Calculated properties

trigonal C2GePb3 [P3m1, trigonal] by rev-vdW-DF2 -> enthalpy of formation 1.17 eV per atom
orthorhombic MoN2W [Pmm2, orthorhombic] by PET-MAD-S 1.6 (machine-learned potential) -> lowest optical phonon frequency at Γ (imaginary shown as negative) 80.96 cm-1
Hf2ZrTiO8 [P-42m], -0.8% uniaxial strain along [100] by DFT-PBE -> average volume per atom 10.9 A^3/atom
cubic AsB [F-43m, cubic], -2.4% biaxial strain in the (001) plane by PET-OMat-S (machine-learned potential) (remark: without LO-TO splitting) -> highest Γ-point phonon frequency 711 cm-1 [lab value: unstrained AsB (zinc blende, F-43m): highest zone-centre phonon 698 cm⁻¹ (single crystal, 294 K, Raman spectroscopy)]
tetragonal Ba2O9SrTi3 [P4mm, tetragonal], -1.6% biaxial strain in the (001) plane by revPBE -> CBM effective mass 0.67 mₑ
rhombohedral C8Si7Sn [R3m, rhombohedral] by PET-OMAD-S (machine-learned potential) -> modulus of rigidity (Hill average) 152.5 GPa, polycrystalline Young's modulus (Hill) 364.4 GPa, second-order elastic constant C11 422.3 GPa, second-order elastic constant C12 108.1 GPa, second-order elastic constant C13 59.94 GPa, second-order elastic constant C33 490.9 GPa
bismuthinite (Bi2S3), +1.2% biaxial strain in the (001) plane by PBE+D3(BJ) -> elastic strain energy 1.511 meV per atom, average in-plane normal stress (+ tensile, − compressive) 0.933 GPa
tetragonal Fe3Mn [P4/mmm, tetragonal] by DFT (LDA) -> density of states within about 0.2 eV of the Fermi energy 1.136 states/eV per atom, mean carrier speed at the Fermi energy 2.383 10⁵ m/s, spin polarization ratio near the Fermi energy 38.76 %, maximum local spin moment 2.161 μ_B
hexagonal CdTe3Zn2 [P63mc, hexagonal] by DFT-PBE -> average volume per atom 32.0 A^3/atom
tetragonal AgTi2 [I4/mmm, tetragonal] by DFT-r2SCAN -> density of states within about 0.2 eV of the Fermi energy 0.616 states/eV per atom, mean carrier speed at the Fermi energy 3.643 10⁵ m/s
HfSSe, 2D sheet by MS2 (remark: doubtful: the k-points may have missed a band edge, or a crossing of bands) -> CBM effective mass 1.02 mₑ
hexagonal AlC2SbTi4 [P-6m2, hexagonal] by DFT-PBEsol -> cell parameter a 3.118 Å, unit-cell edge length c 13.41 Å, density ρ 5.357 g/cm³, average nearest-neighbor distance ⟨dNN⟩ 2.305 Å
AlWCP [P3m1] by PET-OMAD-S (machine-learned potential) -> average volume per atom 15.3 A^3/atom
B-Ta2O5 [C2/c] by DFT-PBEsol -> average volume per atom 12.0 A^3/atom [lab value: Ta2O5 (Pmmm): volume 12.73 Å³/atom (diffraction)]
delafossite CuO2Rh [R-3m, rhombohedral] by DFT-PBEsol -> calculated energy band gap 0.66 eV [lab value: optical gap 1.9 eV (roughly, at an unstated temperature, by diffuse reflectance, on a powder)]
tetragonal SeSn4Te3 [P4/mmm, tetragonal], -4.5% biaxial strain in the (001) plane by DFT-PBE -> elastic strain energy 56.91 meV per atom, average in-plane normal stress (+ tensile, − compressive) -7.184 GPa
Ni3CoN [R3m] by DFT-PBE -> cell parameter a 5.350 Å, unit-cell edge length c 6.447 Å, density ρ 7.764 g/cm³, average nearest-neighbor distance ⟨dNN⟩ 1.740 Å
rhombohedral GeN4Si2 [R3m, rhombohedral], +3.6% biaxial strain in the (11-20) plane by GFN1-xTB (tight binding) -> calculated energy band gap 1.90 eV
trigonal Hf2SSe3 [P-3m1, trigonal], P-3m1 order with 25% unlike pairs by PBE+D3(BJ) -> calculated energy band gap 0.24 eV [lab value: Hf2SSe3 (alloy, P-3m1): band gap 1.35 eV (300 K, optical absorption edge)]
orthorhombic Cd3SSe2 [Immm, orthorhombic] by rev-vdW-DF2 -> enthalpy of formation -0.56 eV per atom
PbSi5C5Sn [Pm] by SevenNet-l3i5 (machine-learned potential) -> average volume per atom 14.8 A^3/atom
rhombohedral C2TaV [R-3m, rhombohedral] by DFT (LDA) -> density ρ 10.95 g/cm³, average nearest-neighbor distance ⟨dNN⟩ 2.115 Å, cell parameter a 3.030 Å, unit-cell edge length c 14.65 Å, average nearest-neighbor distance at the 6-coordinate V site 2.097 Å
Pt2S6W, 2D sheet by GFN1-xTB (tight binding) -> density of states within about 0.2 eV of the Fermi energy 0.869 states/eV per atom
fluorite-type NiSi2 by DFT-r2SCAN -> average volume per atom 13.1 A^3/atom [lab value: volume 13.17 Å³/atom (diffraction)]